Net moment: calculated and measured

TiCoSn (F-43m)
- calculated, HSE06: 0.313 μB/atom
- calculated, PBE: 0.27 μB/atom
- calculated, PBE0: 0.333 μB/atom
- calculated, r2SCAN: 0 μB/atom
- calculated, PBEsol: 0 μB/atom
- lab: 0.119 μB (saturation moment per atom, C1_b half-Heusler)

Np3As4 (I-43d)
- calculated, r2SCAN: 0 μB/atom
- lab: 0.57 μB (saturation moment per atom, magnetization)

CeFe9Si4 (I4/mcm)
- calculated, r2SCAN: 1.441 μB/atom
- lab: 0.407 μB/atom (with an Fe₃Si impurity's share subtracted, at 10 K, by magnetometry in 7 T)
- lab: 0.4071 μB (saturation moment per atom, tetragonal, ordered NaZn13-derived, 10 K, SQUID magnetometry at 7 T)

Ti2FeRh5B2 (P4/mbm)
- calculated, r2SCAN: 0.374 μB/atom
- calculated, PBE: 0.377 μB/atom
- lab: 0.23 μB (saturation moment per atom, 5 K, at 7 T)

GdCo9Si4 (I4/mcm)
- calculated, PBE+U: 0.144 μB/atom
- calculated, r2SCAN: 1.222 μB/atom
- lab: 0.3581 μB (saturation moment per atom, polycrystal, 3 K, SQUID magnetometry)

inverse Heusler Mn2CoAl
- calculated, r²SCAN+rVV10: 2.008 μB/atom
- calculated, TASK: 2 μB/atom
- calculated, MVS: 2 μB/atom
- calculated, r2SCAN: 2 μB/atom
- calculated, SCAN: 1.97 μB/atom
- lab: 0.4875 μB (saturation moment per atom, polycrystal, 5 K, SQUID)
- lab: 0.5 μB (saturation moment per atom, inverse Heusler)

MnPt5P (P4/mmm)
- calculated, BEEF-vdW: 0.649 μB/atom
- calculated, PBEsol: 0.642 μB/atom
- calculated, HSE06: 0.697 μB/atom
- calculated, r2SCAN: 0.674 μB/atom
- calculated, LDA: 0.631 μB/atom
- lab: 0.6414 μB (saturation moment per atom, layered tetragonal, single crystal, in a saturating field, 2 K, magnetisation)

PbSb2O6-type MnSb2O6
- calculated, PBEsol: 0.555 μB/atom
- calculated, r2SCAN: 0 μB/atom
- calculated, HSE06: 0.556 μB/atom
- calculated, LDA: 0.555 μB/atom
- calculated, PBE: 0 μB/atom
- lab: 0.5444 μB (saturation moment per atom, powder, in a saturating field, 2.4 K, pulsed-field magnetisation up to 25 T)